Simulation summary

Task: estimate the PET-MAD-S 1.6 (machine-learned potential) result for Rb2Cu2STe [Amm2].
Answer: Hill-averaged shear modulus GH 7.11 GPa, Hill-averaged Young's modulus 18.61 GPa, polycrystalline Poisson's ratio ν (Hill average) 0.310, isotropic aggregate VP 2.638 km/s, polycrystalline shear wave velocity 1.385 km/s and ΘD (elastic) 142.1 K

Task: estimate the SevenNet-l3i5 (machine-learned potential) result for Co3PtCu3 [R3m].
Answer: Hill-averaged shear modulus GH 68.79 GPa, Hill-averaged Young's modulus 186.0 GPa, elastic constant C11 346.5 GPa, elastic constant C12 180.6 GPa, elastic constant C13 121.0 GPa and elastic constant C33 355.1 GPa

Q: What does PET-OMat-S (machine-learned potential) give for Co3Ni2Cu [P3m1]?
A: The Hill-averaged shear modulus GH is 82.29 GPa, the Hill-averaged Young's modulus is 214.1 GPa, the elastic constant C11 is 307.1 GPa, the elastic constant C12 is 135.4 GPa, the elastic constant C13 is 98.10 GPa and the elastic constant C33 is 334.7 GPa.

Task: estimate the PET-MAD-S 1.6 (machine-learned potential) result for Ir2HgGa [Fm-3m].
Answer: Hill-averaged shear modulus GH 9.70 GPa, Hill-averaged Young's modulus 28.64 GPa, elastic constant C11 233.7 GPa, elastic constant C12 180.3 GPa, elastic constant C44 4.14 GPa and polycrystalline Poisson's ratio ν (Hill average) 0.476

Q: What does DFT (PBEsol) give for Zn2SiSe4 [Fd-3m] (on the lattice of Ni2SiSe4)?
A: The Hill-averaged shear modulus GH is 23.01 GPa, the Hill-averaged Young's modulus is 65.05 GPa, the elastic constant C11 is 136.8 GPa, the elastic constant C12 is 120.0 GPa, the elastic constant C44 is 43.85 GPa and the polycrystalline Poisson's ratio ν (Hill average) is 0.414.

Task: estimate the PET-OMat-S+D3(BJ) (machine-learned potential) result for Ga2TeSe [P63mc].
Answer: Hill-averaged shear modulus GH 16.44 GPa, Hill-averaged Young's modulus 41.27 GPa, elastic constant C11 77.46 GPa, elastic constant C12 21.33 GPa, elastic constant C13 8.82 GPa and elastic constant C33 38.61 GPa

Task: estimate the PET-OMat-S (machine-learned potential) result for Mn2CoGe [F-43m].
Answer: Hill-averaged shear modulus GH 90.43 GPa, Hill-averaged Young's modulus 239.5 GPa, elastic constant C11 302.6 GPa, elastic constant C12 189.8 GPa, elastic constant C44 124.1 GPa and polycrystalline Poisson's ratio ν (Hill average) 0.324

Q: What does PET-MAD-S 1.6 (machine-learned potential) give for GaAl3BSb5 [R3m]?
A: The Hill-averaged shear modulus GH is 32.54 GPa, the Hill-averaged Young's modulus is 81.61 GPa, the elastic constant C11 is 98.54 GPa, the elastic constant C12 is 32.48 GPa, the elastic constant C13 is 28.27 GPa and the elastic constant C33 is 123.9 GPa.

Q: What does SevenNet-l3i5 (machine-learned potential) give for LiNi2Al [P4/mmm]?
A: The Hill-averaged shear modulus GH is 57.01 GPa, the Hill-averaged Young's modulus is 152.4 GPa, the elastic constant C11 is 192.4 GPa, the elastic constant C12 is 141.5 GPa, the elastic constant C13 is 128.1 GPa and the elastic constant C33 is 217.2 GPa.

Q: What does PET-OMat-S+D3(BJ) (machine-learned potential) give for MgHg4SeTe4 [R3m]?
A: The Hill-averaged shear modulus GH is 10.90 GPa, the Hill-averaged Young's modulus is 29.95 GPa, the elastic constant C11 is 60.48 GPa, the elastic constant C12 is 31.30 GPa, the elastic constant C13 is 27.93 GPa and the elastic constant C33 is 62.01 GPa.

Q: What does PET-OMat-S (machine-learned potential) give for PbSn2ZnS4 [P2/m]?
A: The Hill-averaged shear modulus GH is 16.44 GPa, the Hill-averaged Young's modulus is 44.80 GPa, the polycrystalline Poisson's ratio ν (Hill average) is 0.362, the isotropic aggregate VP is 3.676 km/s, the polycrystalline shear wave velocity is 1.708 km/s and the ΘD (elastic) is 199.9 K.

Q: What does SevenNet-0 (machine-learned potential) give for AgCuZnGeTe4 [I-4]?
A: The Hill-averaged shear modulus GH is 9.56 GPa, the Hill-averaged Young's modulus is 26.78 GPa, the elastic constant C11 is 52.51 GPa, the elastic constant C12 is 41.20 GPa, the elastic constant C13 is 40.61 GPa and the elastic constant C33 is 53.99 GPa.

Experiment gives SnSe2 (P-3m1) a Debye temperature of 180 K (1T, CdI2-type, powder, calorimetric, low-temperature heat capacity).
Task: estimate the rVV10 result for CdI2-type SnSe2.
Answer: Hill-averaged shear modulus GH 16.53 GPa, Hill-averaged Young's modulus 42.82 GPa, polycrystalline Poisson's ratio ν (Hill average) 0.295, isotropic aggregate VP 3.167 km/s, polycrystalline shear wave velocity 1.708 km/s and ΘD (elastic) 189.2 K

Task: estimate the SevenNet-0 (machine-learned potential) result for Y2Pt4ZnGa3 [P-4m2].
Answer: Hill-averaged shear modulus GH 13.61 GPa, Hill-averaged Young's modulus 39.45 GPa, elastic constant C11 133.4 GPa, elastic constant C12 126.0 GPa, elastic constant C13 118.2 GPa and elastic constant C33 166.3 GPa

Task: estimate the MACE-MPA-0 (machine-learned potential) result for ScPd2Co [P4/mmm].
Answer: Hill-averaged shear modulus GH 61.73 GPa, Hill-averaged Young's modulus 161.1 GPa, elastic constant C11 191.9 GPa, elastic constant C12 108.3 GPa, elastic constant C13 109.5 GPa and elastic constant C33 198.3 GPa

Task: estimate the PET-MAD-S 1.6 (machine-learned potential) result for Ti5Au [C2/m] (remark: doubtful: it relaxed to a cell whose proportions differ from the given one's by over 8%).
Answer: Hill-averaged shear modulus GH 33.43 GPa, Hill-averaged Young's modulus 91.34 GPa, polycrystalline Poisson's ratio ν (Hill average) 0.366, isotropic aggregate VP 4.717 km/s, polycrystalline shear wave velocity 2.167 km/s and ΘD (elastic) 282.9 K